Ni7Ag2 in P-62m, on the lattice of Ni7Cu2 by r2SCAN => calculated band gap 0.00 eV
KAgH3 in I4/mmm by PET-OMat-S (machine-learned potential) => bulk modulus B 16 GPa
Y3Te2S2 in C2/m by PET-MAD-S 1.6 (machine-learned potential) (remark: without LO-TO splitting) => highest Γ-point phonon frequency 277 cm^-1
Zr2TiSe3Te3 in P3m1 by rev-vdW-DF2 => density of states within about 0.2 eV of the Fermi energy 0.433 states/eV per atom
ordered Mg2Si0.5Ge0.5O4 in F-43m, biaxially strained by +0.75% in the (001) plane by HSE12s => calculated minimum direct band gap 6.329 eV
CSe2 in Cmce by HSE06 => calculated band gap 2.57 eV
TiSnPtSe6 in P3m1 by LDA => density of states within about 0.2 eV of the Fermi energy 0.219 states/eV per atom
Gd2Ba3Se6 in I4/mmm by PBEsol => net magnetic moment μ 1.27 Bohr magnetons per atom
Zr2N2Te in Immm by SCAN+rVV10 (remark: doubtful) => average electron effective mass 0.39 m₀
Sn2CdSe2Te in I4/mmm by PET-OMat-S (machine-learned potential) (remark: without LO-TO splitting) => highest Γ-point phonon frequency 104 cm^-1
Ni2Sc7Te2 in Imm2, uniaxial strain ε = +3% along [100] by HSE06 => calculated band gap 0.00 eV
NpPd2Si2 in I4/mmm by WC (remark: not the ground state) => density of states within about 0.2 eV of the Fermi energy 1.822 states/eV per atom, DOS spin polarization near EF 61.55 %, maximum spin magnetic moment on a single atom 3.387 μB
C14H10In2Cl4O4 in P-1 by HSE06+D3(BJ) => E_form -0.46 eV per atom
Re2Ba6N6O in R-3, +1.6% equibiaxial strain in (0001), other strain components zero by SOGGA => net magnetic moment μ 0.00 Bohr magnetons per atom
ZnAg2GeSe3Te in Cm by r2SCAN => average of the 4 shortest interatomic distances from the Zn site 2.539 Å
ordered Cd0.5Zn0.5O in I4_1/amd, at a pressure of 5 GPa by PBEsol => atomic volume 11.2 Å³/atom
IrNa4S4 in C2/m by HSE06 (remark: not the ground state) => atomic volume 22.4 Å³/atom
Ni5B2 in Cmmm, spin-restricted by PBEsol => atomic volume 9.0 Å³/atom
Fe3As in Pm-3m by revTPSS => E_form -0.07 eV per atom
GaIn6Sr2 in P-3m1, lattice fixed to that of Sr2In6Sn by PBEsol (remark: doubtful) => density of states within about 0.2 eV of the Fermi energy 0.425 states/eV per atom
PbAs in C2/m, uniaxial strain ε = -1.5% along [001] by rev-vdW-DF2 => density of states within about 0.4 eV of the Fermi energy 0.258 states/eV per atom, total energy per atom referenced to zero strain 1.158 meV per atom, stress along the uniaxial loading direction (positive for tension) -0.844 GPa
NbHf3C2Si2 in P-6m2 by r2SCAN (remark: doubtful: two programs disagree under PBEsol) => 589 nm extinction coefficient 2.813
Mg2CdSe2Te in Cmc21 by PET-MAD-S 1.6 (machine-learned potential) => atomic volume 29.3 Å³/atom
MoNb2TiS8 in Imm2, at a pressure of 0.5 GPa by LDA => density of states within about 0.4 eV of the Fermi energy 0.659 states/eV per atom
MoCu6O8 in Pm-3, uniaxial strain ε = -3.6% along [110] by SevenNet-0 (machine-learned potential) => total energy per atom referenced to zero strain 1.257 meV per atom, stress along the uniaxial loading direction (positive for tension) -1.014 GPa
AlH3 in R-3c, at a pressure of 15 GPa by GW (G₀W₀@PBEsol) => calculated minimum direct band gap 5.250 eV [experiment: AlH3 (R-3c) at ambient pressure: optical gap 3.72 eV (powder, UV-vis diffuse reflectance absorption edge)]
YTaN2O in Fmmm by LDA => calculated band gap 0.77 eV [experiment: YTaN2O (alloy, Pnma): band gap 2.1 eV (diffuse reflectance)]
Pt7Co2 in P-31m by AM05 => density of states within about 0.2 eV of the Fermi energy 1.191 states/eV per atom, DOS spin polarization near EF -36.88 %, maximum spin magnetic moment on a single atom 2.012 μB
ReNbSe4 in Pm by r2SCAN => calculated minimum direct band gap 1.256 eV
AtBr2F in Cmc2_1 by HSE06+D3 (remark: doubtful: it relaxed to a cell whose proportions differ from the given one's by over 8%) => calculated band gap 2.33 eV
ordered GaTe0.5Se0.5 in P3m1 by rev-vdW-DF2 (remark: without LO-TO splitting) => highest Γ-point phonon frequency 282 cm^-1
montroydite (HgO) in Pnma, -1.6% uniaxial strain along [010] by optB88-vdW => calculated band gap 1.01 eV [experiment: unstrained HgO (Pnma): band gap 2.2 eV]